DFT results

tetragonal perovskite lead titanium oxide was studied in GW (G₀W₀@PBE), where its computed bandgap equals 3.49 eV. Cr6RuCoN2 [P4/mmm] was studied in PBE, where its DOS within ~0.2 eV of EF equals 1.327 states/eV per atom and its spin polarization near EF equals 6.77 %. Within PBE, a two-dimensional structure of ordered W0.5Mo0.5O3 (biaxial strain ε∥ = +1%) is found to have an average distance from each atom to its closest neighbor of 1.817 Å, a geometric thickness (center to center of the outermost atoms) of 6.417 Å, a minimum first-shell coordination distance d_min of Mo of 1.675 Å and a maximum first-shell bond length around molybdenum of 1.675 Å. Within PET-OMAD-S+D3(BJ) (machine-learned potential), PbGeP2 [P3m1] is found to have a ΔHf of 0.19 eV per atom. Within r2SCAN, β-tin germanium is found to have a DOS within ~0.2 eV of EF of 0.367 states/eV per atom and an avg. Fermi velocity vF of 13.97 10⁵ m/s. Mg3Hg2ZnS6 [P3m1] was studied in PET-OMAD-S (machine-learned potential), where its minimum optical phonon frequency ω_min at the Γ point (imaginary modes negative) equals 18.91 cm⁻¹. MnVP2 [Pmn21] (uniaxially strained by -3% along [100], zero transverse strain) was studied in RPBE, where its DOS within ~0.2 eV of EF equals 0.760 states/eV per atom. Within HSE06@PBE, Ga7AlP3As5 [Cm] (uniaxially strained by +1.5% along [001]) is found to have a computed minimum direct band gap of 1.423 eV. Within PBE+D3(BJ), ordered AlSe0.75S0.25 [P3m1] (+3% isotropic strain within the (0001) plane) is found to have a static dielectric constant ε0 of 8.6. Experiment gives TaSe2 (phase not stated) a bulk modulus of 44 GPa. Within r2SCAN+rVV10, tantalum(IV) selenide (TaSe2) [Pa-3] is found to have an incompressibility of 118 GPa. Experiment gives Si (Fd-3m) a shear modulus of 66.2 GPa, a Young's modulus of 160 GPa (298 K), a C11 of 165.7 GPa (diamond cubic, single crystal, 300 K, picosecond acoustics phonon imaging), a C12 of 63.94 GPa (300 K) and a C44 of 80.36 GPa. Within PBEsol, diamond cubic elemental silicon [Fd-3m] is found to have a modulus of rigidity (Hill average) of 61.22 GPa, an E_VRH of 150.8 GPa, an elastic modulus C11 of 156.2 GPa, an elastic modulus C12 of 62.36 GPa and an elastic modulus C44 of 73.18 GPa. Within r2SCAN, ordered W0.75Mo0.25O3 [P4/mmm] is found to have a cell volume per atom of 13.8 Å3/atom.